Computed values

* Ga3 In5 S3 Se5 (P3m1): PBEsol calculated maximum bandgap in the neighbourhood of the Fermi energy 0.482 eV, calculated HOMO-LUMO energy gap ΔE_HL 0.482 eV
* Y3ScO6 (R-3), P substituting for O (site 2 of 2), 1 in 24: CAM-B3LYP (remark: doubtful) calculated maximum bandgap in the neighbourhood of the Fermi energy 4.565 eV
* Cd3ZnSe4 (Pm): HSE06 calculated maximum bandgap in the neighbourhood of the Fermi energy 1.649 eV, calculated HOMO-LUMO energy gap ΔE_HL 1.649 eV
* y-Y2Si2O7, Cd_Y center, 1 out of 8: PBEsol calculated maximum bandgap in the neighbourhood of the Fermi energy 4.613 eV, calculated HOMO-LUMO energy gap ΔE_HL 0.000 eV
* zinc-blende GaAs (F-43m), Cl_As center, 1 out of 27: HSE06 calculated maximum bandgap in the neighbourhood of the Fermi energy 1.040 eV; vs observed: undoped GaAs (zincblende, F-43m): band gap 1.43 eV
* Pb2MoO5 (C2/m), W substituting for Mo, 25% W: r2SCAN+SOC calculated maximum bandgap in the neighbourhood of the Fermi energy 3.088 eV, calculated HOMO-LUMO energy gap ΔE_HL 3.088 eV; vs observed: undoped Pb2MoO5 (C2/m): band gap 4.25 eV (single crystal, optical absorption edge)
* Ge1 O1, Al_Ge center in a sheet, dopant: Al, 12.5%: HISS calculated maximum bandgap in the neighbourhood of the Fermi energy 1.988 eV, calculated HOMO-LUMO energy gap ΔE_HL 1.988 eV, net spin magnetic moment per cell 1 μB, maximum site-projected spin moment 0.099 μB
* O12 Sc6 Te1 (R-3), Ti_Sc center, 1 out of 12: HSE06 calculated maximum bandgap in the neighbourhood of the Fermi energy 2.603 eV, calculated HOMO-LUMO energy gap ΔE_HL 1.357 eV, net spin magnetic moment per cell 1 μB, maximum site-projected spin moment 0.160 μB
* LiCaCl3 (R3c), neutral Ca vacancy, 40-atom cell: r2SCAN calculated maximum bandgap in the neighbourhood of the Fermi energy 6.353 eV, calculated HOMO-LUMO energy gap ΔE_HL 0.000 eV
* O5 Pb1 Ti2 (Pmmn), neutral Va_O center (2-fold site), 32-atom supercell: r2SCAN calculated maximum bandgap in the neighbourhood of the Fermi energy 1.710 eV, calculated HOMO-LUMO energy gap ΔE_HL 0.577 eV
* Cu2 Hf1 S1 Se2 (P-1): AM05 calculated maximum bandgap in the neighbourhood of the Fermi energy 0.688 eV, calculated HOMO-LUMO energy gap ΔE_HL 0.688 eV
* Ta2O5 (Cmmm), Se substituting for O (site 3 of 3), 5% Se: HISS calculated maximum bandgap in the neighbourhood of the Fermi energy 3.014 eV, calculated HOMO-LUMO energy gap ΔE_HL 3.014 eV; vs observed: undoped Ta2O5 (phase not stated): band gap 4.0 eV
* F5 Sr1 Ti1 (C2/c), Pb_Ti center, 1 out of 4: HSE06 (remark: doubtful) calculated maximum bandgap in the neighbourhood of the Fermi energy 1.840 eV
* Pb5SSe2Te2 (C2/m), neutral Se vacancy, 30-atom cell: HSE06 calculated maximum bandgap in the neighbourhood of the Fermi energy 0.923 eV, calculated HOMO-LUMO energy gap ΔE_HL 0.923 eV
* Ruddlesden-Popper Sr2TiO4 (I4/mmm), K substituting for Sr, 1 in 10: HSE06 calculated maximum bandgap in the neighbourhood of the Fermi energy 3.105 eV, calculated HOMO-LUMO energy gap ΔE_HL 0.000 eV, net spin magnetic moment per cell 0.999 μB, maximum site-projected spin moment 0.172 μB; vs observed: Sr2TiO4 (I4/mmm): optical gap 3.46 eV (from a Tauc plot for an indirect gap, at an unstated temperature, by diffuse reflectance, on a powder)
* As1 Cu1 O2, neutral Va_Cu center in a sheet, 32-atom supercell: r2SCAN calculated maximum bandgap in the neighbourhood of the Fermi energy 2.487 eV, calculated HOMO-LUMO energy gap ΔE_HL 0.000 eV